DFT results

Ni7Pd3 (C2/m) | DFT (r2SCAN) | modulus of rigidity (G): 81 GPa | tensile modulus: 214 GPa
wurtzite LiBr (P63mc) | DFT (r2SCAN) | net spin moment: 0.00 μ_B/atom
rhodium | DFT (r2SCAN) | volume per atom: 13.7 A^3/atom [expt.: volume = 13.75 Å³/atom (diffraction)]
Mn2Pd3 (Cmcm) | DFT (r2SCAN) | maximum magnetic moment on an individual atom: 4.13 μB | magnetization: 0.00 T | spin polarization ratio at the Fermi energy (absolute value): 0.00 % | energy of the lowest non-ferromagnetic order relative to the ferromagnetic state: -163 meV per magnetic atom [expt.: Mn2Pd3 (phase not stated): ordered moment = 4.3 μB (for Mn, neutron diffraction)]
NbNiAs2 (Pnma) | r2SCAN+rVV10 | ΔEf: -0.57 eV per atom
Mn2Ti3O8 (R-3m) | hybrid DFT (HSE06) | computed energy band gap: 2.97 eV
MgCoGa2 (P2_1/c) | DFT (PBEsol) | net spin moment: 0.00 μ_B/atom
La4MgMo2O12 (R-3) | hybrid DFT (HSE06) | computed minimum direct band gap: 1.82 eV | calculated density: 6.75 g/cm^3 | energy relative to competing phases: 61 meV/atom